- CsCl-type CsBr in Pm-3m: LDA theoretical direct band gap 4.499 eV; vs experiment: band gap 7.3 eV
- rhombohedral sodium indate in R-3m, +0.5% strain applied along the [0001] axis: mBJ theoretical direct band gap 4.321 eV; vs experiment: unstrained NaInO2 (R-3m): band gap 3.9 eV (powder)
- trigonal AlYN2 in P3m1: HSE06 theoretical direct band gap 3.624 eV
- Li2CN2 in I4/mmm, +2% uniaxial strain along [001]: GW (G₀W₀@PBEsol) theoretical direct band gap 5.966 eV
- tetragonal TlLiSe2 in I-42d: HSE06 theoretical direct band gap 1.693 eV
- zinc-blende AlAs in F-43m, -1.6% uniaxial strain along [001]: GW (G₀W₀@PBE) theoretical direct band gap 2.925 eV; vs experiment: unstrained AlAs (zincblende, F-43m): smallest direct gap 3.14 eV (300 K, transmission)
- rhombohedral ZnMgSe2 in R-3m: PBE0@PBE theoretical direct band gap 2.236 eV
- hexagonal LaCl3 in P63/m, -4.5% biaxial strain in the (0001) plane: LDA theoretical direct band gap 4.606 eV; vs experiment: unstrained LaCl3 (P63/m): band gap 7.0 eV